Calculated properties

- orthorhombic PtSiS [Pbca]: G0W0 from r²SCAN minimum over k of E$_{c}$(k) − E$_{v}$(k) in r2SCAN-based G0W0 2.06 eV, direct QP gap minus fundamental QP gap (G_0W_0 from r2SCAN) 0.26 eV
- rhombohedral NaCd(NO$_{2}$)$_{3}$ [R3]: G0W0 from r²SCAN minimum over k of E$_{c}$(k) − E$_{v}$(k) in r2SCAN-based G0W0 5.76 eV, direct QP gap minus fundamental QP gap (G_0W_0 from r2SCAN) 0.11 eV
- β-gallium oxyhydroxide [Pmn2$_{1}$]: G0W0 from r²SCAN minimum over k of E$_{c}$(k) − E$_{v}$(k) in r2SCAN-based G0W0 6.02 eV, direct QP gap minus fundamental QP gap (G_0W_0 from r2SCAN) 0.00 eV; vs measured: GaO(OH) (Pnma): band gap = 4.9 eV (nanostructure, UV-vis absorption)
- monoclinic AgTe [P2$_{1}$/c], start: r²SCAN: G0W0 from r²SCAN minimum over k of E$_{c}$(k) − E$_{v}$(k) in r2SCAN-based G0W0 1.19 eV, direct QP gap minus fundamental QP gap (G_0W_0 from r2SCAN) 0.27 eV; vs measured: AgTe (orthorhombic, Pnma): band gap = 0.73 eV
- rhombohedral KY(CO$_{3}$)F$_{2}$ [R3m], start: r²SCAN: G0W0 from r²SCAN minimum over k of E$_{c}$(k) − E$_{v}$(k) in r2SCAN-based G0W0 9.28 eV, direct QP gap minus fundamental QP gap (G_0W_0 from r2SCAN) 0.00 eV
- LiTaOF4 [P1]: G0W0 from r²SCAN minimum over k of E$_{c}$(k) − E$_{v}$(k) in r2SCAN-based G0W0 7.72 eV, direct QP gap minus fundamental QP gap (G_0W_0 from r2SCAN) 0.02 eV
- orthorhombic RbSeO$_{2}$F [Ama2]: G0W0 from r²SCAN minimum over k of E$_{c}$(k) − E$_{v}$(k) in r2SCAN-based G0W0 7.00 eV, direct QP gap minus fundamental QP gap (G_0W_0 from r2SCAN) 0.03 eV
- trigonal HgBrF [P$\bar{3}$m1]: G0W0 from r²SCAN minimum over k of E$_{c}$(k) − E$_{v}$(k) in r2SCAN-based G0W0 4.06 eV, direct QP gap minus fundamental QP gap (G_0W_0 from r2SCAN) 0.04 eV
- rhombohedral Lu$_{3}$GaO$_{6}$ [R$\bar{3}$], start: r²SCAN: G0W0 from r²SCAN minimum over k of E$_{c}$(k) − E$_{v}$(k) in r2SCAN-based G0W0 6.37 eV, direct QP gap minus fundamental QP gap (G_0W_0 from r2SCAN) 0.15 eV
- Li3In3Mo2O12 [R3], start: r²SCAN: G0W0 from r²SCAN minimum over k of E$_{c}$(k) − E$_{v}$(k) in r2SCAN-based G0W0 3.89 eV, direct QP gap minus fundamental QP gap (G_0W_0 from r2SCAN) 0.14 eV
- rhombohedral MgInBr$_{3}$ [R3m]: G0W0 from r²SCAN minimum over k of E$_{c}$(k) − E$_{v}$(k) in r2SCAN-based G0W0 5.47 eV, direct QP gap minus fundamental QP gap (G_0W_0 from r2SCAN) 0.40 eV
- tetragonal Li$_{2}$MgZrO$_{4}$ [I$\bar{4}$m2]: G0W0 from r²SCAN minimum over k of E$_{c}$(k) − E$_{v}$(k) in r2SCAN-based G0W0 5.89 eV, direct QP gap minus fundamental QP gap (G_0W_0 from r2SCAN) 0.25 eV
- trigonal calcium bismuthide [P$\bar{3}$m1], start: r²SCAN: G0W0 from r²SCAN minimum over k of E$_{c}$(k) − E$_{v}$(k) in r2SCAN-based G0W0 1.38 eV, direct QP gap minus fundamental QP gap (G_0W_0 from r2SCAN) 0.00 eV
- monoclinic lithium monoarsenide [P2$_{1}$/c]: G0W0 from r²SCAN minimum over k of E$_{c}$(k) − E$_{v}$(k) in r2SCAN-based G0W0 1.43 eV, direct QP gap minus fundamental QP gap (G_0W_0 from r2SCAN) 0.23 eV
- Ca2MgP2 [Pnma], start: r²SCAN: G0W0 from r²SCAN minimum over k of E$_{c}$(k) − E$_{v}$(k) in r2SCAN-based G0W0 2.52 eV, direct QP gap minus fundamental QP gap (G_0W_0 from r2SCAN) 0.00 eV
- monoclinic LiZnBO$_{3}$ [C2/c]: G0W0 from r²SCAN minimum over k of E$_{c}$(k) − E$_{v}$(k) in r2SCAN-based G0W0 7.12 eV, direct QP gap minus fundamental QP gap (G_0W_0 from r2SCAN) 0.25 eV
- Hf2SrBaO6 [Imm2, No. 44]: G0W0 from r²SCAN minimum over k of E$_{c}$(k) − E$_{v}$(k) in r2SCAN-based G0W0 6.16 eV, direct QP gap minus fundamental QP gap (G_0W_0 from r2SCAN) 0.12 eV
- rhombohedral BaCa$_{3}$Zr$_{4}$O$_{12}$ [R3]: G0W0 from r²SCAN minimum over k of E$_{c}$(k) − E$_{v}$(k) in r2SCAN-based G0W0 6.27 eV, direct QP gap minus fundamental QP gap (G_0W_0 from r2SCAN) 0.00 eV
- monoclinic Tl$_{2}$Hg$_{3}$S$_{4}$ [C2/c], start: r²SCAN: G0W0 from r²SCAN minimum over k of E$_{c}$(k) − E$_{v}$(k) in r2SCAN-based G0W0 2.56 eV, direct QP gap minus fundamental QP gap (G_0W_0 from r2SCAN) 0.08 eV
- α-beryllia: G0W0 from r²SCAN minimum over k of E$_{c}$(k) − E$_{v}$(k) in r2SCAN-based G0W0 11.18 eV, direct QP gap minus fundamental QP gap (G_0W_0 from r2SCAN) 0.00 eV; vs measured: band gap = 10.6 eV (wurtzite)
- monoclinic NaZrO(PO$_{4}$) [C2/c]: G0W0 from r²SCAN minimum over k of E$_{c}$(k) − E$_{v}$(k) in r2SCAN-based G0W0 6.96 eV, direct QP gap minus fundamental QP gap (G_0W_0 from r2SCAN) 0.03 eV